Simulation summary

compound, symmetry, expt., theory, remark, volume [Å³/atom]
tetragonal silicon disulfide, I-42d, volume = 21.34 Å³/atom (diffraction), PBEsol+D3, doubtful: it relaxed to a cell whose proportions differ from the given one's by over 8%, 20.6